r²SCAN run on Pb5 Se2 Sn2 Te5 (R3m, No. 160), at 2 GPa finished: lattice constant a = 4.456 Å, cell parameter along the c axis = 76.34 Å, density = 7.851 g cm⁻³, nearest-neighbor distance averaged over all atoms = 3.121 Å, minimum first-shell coordination distance d_min of Sn = 3.017 Å, distance from tin to the furthest atom in its first coordination sphere = 3.142 Å
r²SCAN run on C1 Ge2 Ni2 Y2 (C2/m, No. 12), at 12 GPa finished: lattice constant a = 10.45 Å, b lattice parameter = 3.849 Å, cell parameter along the c axis = 6.613 Å, density = 7.208 g cm⁻³, nearest-neighbor distance averaged over all atoms = 2.136 Å, minimum first-shell coordination distance d_min of Ge = 2.289 Å
r²SCAN run on Mg-Sc-Pd compound Mg₂ScPd₉ (R3̄m, No. 166), at 12 GPa finished: lattice constant a = 5.047 Å, cell parameter along the c axis = 25.79 Å, density = 9.207 g cm⁻³, nearest-neighbor distance averaged over all atoms = 2.632 Å, minimum first-shell coordination distance d_min of Sc = 2.914 Å, distance from scandium to the furthest atom in its first coordination sphere = 2.914 Å
r²SCAN run on barium lead ruthenium oxide (BaPbRu₂O₆) (P3m1, No. 156) finished: lattice constant a = 5.779 Å, cell parameter along the c axis = 5.104 Å, density = 7.229 g cm⁻³, nearest-neighbor distance averaged over all atoms = 2.094 Å
GGA-PBEsol run on Bi2Te3 (Fdd2), -1% biaxial strain in the (100) plane finished: lattice constant a = 13.52 Å, b lattice parameter = 13.90 Å, cell parameter along the c axis = 7.213 Å, density = 7.851 g cm⁻³, nearest-neighbor distance averaged over all atoms = 3.037 Å, minimum first-shell coordination distance d_min of Bi = 2.996 Å; vs lab value: unstrained Bi2Te3 (R-3m): density 7.5 g/cm³ (solid at its melting point)
r²SCAN+D3(BJ) run on W2SnS6 (P3m1), -2% biaxial strain in the (0001) plane finished: lattice constant a = 3.236 Å, cell parameter along the c axis = 18.61 Å, density = 6.678 g cm⁻³, nearest-neighbor distance averaged over all atoms = 2.444 Å, minimum first-shell coordination distance d_min of Sn = 2.493 Å, distance from tin to the furthest atom in its first coordination sphere = 2.493 Å
HSE06+D3 run on CH₃F₂NOS (P1̄, No. 2) finished: lattice constant a = 5.142 Å, b lattice parameter = 6.263 Å, cell parameter along the c axis = 6.991 Å, density = 1.853 g cm⁻³, nearest-neighbor distance averaged over all atoms = 1.302 Å, minimum first-shell coordination distance d_min of N = 1.446 Å; vs lab value: a = 5.22, b = 6.383, c = 7.041 Å (single crystal, 140 K, single-crystal X-ray diffraction, on the paper's own axes)
r²SCAN+D3(BJ) run on C₇H₉N (Fdd2, No. 43) finished: lattice constant a = 13.58 Å, b lattice parameter = 14.50 Å, cell parameter along the c axis = 6.202 Å, density = 1.165 g cm⁻³, nearest-neighbor distance averaged over all atoms = 1.132 Å; vs lab value: a = 13.782, b = 14.805, c = 6.317 Å (120 K, diffraction, on the paper's own axes)
GGA-PBEsol run on Ca-Cr-Rh compound CaCrRh₂ (P4/mmm, No. 123), at 12 GPa finished: lattice constant a = 2.865 Å, cell parameter along the c axis = 7.132 Å, density = 8.447 g cm⁻³, nearest-neighbor distance averaged over all atoms = 2.589 Å, minimum first-shell coordination distance d_min of Cr = 2.497 Å, distance from chromium to the furthest atom in its first coordination sphere = 2.497 Å
r²SCAN run on As1 Ba4 Se3 (Pm3̄m, No. 221) finished: lattice constant a = 6.653 Å, density = 4.856 g cm⁻³, nearest-neighbor distance averaged over all atoms = 3.327 Å
GGA-PBEsol run on LaLuO3 (P2/c) finished: lattice constant a = 5.841 Å, b lattice parameter = 7.407 Å, cell parameter along the c axis = 6.558 Å, density = 8.475 g cm⁻³, nearest-neighbor distance averaged over all atoms = 2.235 Å, conventional-cell β = 91.73 deg
GGA-PBEsol run on Al6 Co8 In1 Si1 (Fmmm, No. 69), treated as non-magnetic finished: lattice constant a = 5.831 Å, b lattice parameter = 8.001 Å, cell parameter along the c axis = 15.89 Å, density = 6.957 g cm⁻³, nearest-neighbor distance averaged over all atoms = 2.436 Å
r²SCAN run on Mg-Y-Sn compound Mg₂Y₃Sn (P3̄m1, No. 164), (0001) in-plane biaxial strain of -1.2% finished: lattice constant a = 5.256 Å, cell parameter along the c axis = 6.563 Å, density = 4.589 g cm⁻³, nearest-neighbor distance averaged over all atoms = 3.178 Å, minimum first-shell coordination distance d_min of Y = 3.171 Å, distance from yttrium to the furthest atom in its first coordination sphere = 3.768 Å
r²SCAN run on V-Zn-Hg-Ga compound VZnHgGa (Pmmm, No. 47) finished: lattice constant a = 3.865 Å, b lattice parameter = 3.912 Å, cell parameter along the c axis = 4.136 Å, density = 10.27 g cm⁻³, nearest-neighbor distance averaged over all atoms = 2.750 Å
r²SCAN run on GaAl2P3 (P3m1), +1.6% uniaxial strain along [0001] finished: lattice constant a = 3.853 Å, cell parameter along the c axis = 9.615 Å, density = 2.909 g cm⁻³, nearest-neighbor distance averaged over all atoms = 2.370 Å, minimum first-shell coordination distance d_min of P = 2.368 Å, distance from phosphorus to the furthest atom in its first coordination sphere = 2.393 Å
r²SCAN+rVV10 run on NiN4H6O4 (C2/m), at 4 GPa finished: lattice constant a = 6.076 Å, b lattice parameter = 8.263 Å, cell parameter along the c axis = 4.517 Å, density = 2.710 g cm⁻³, nearest-neighbor distance averaged over all atoms = 1.169 Å, minimum first-shell coordination distance d_min of Ni = 1.878 Å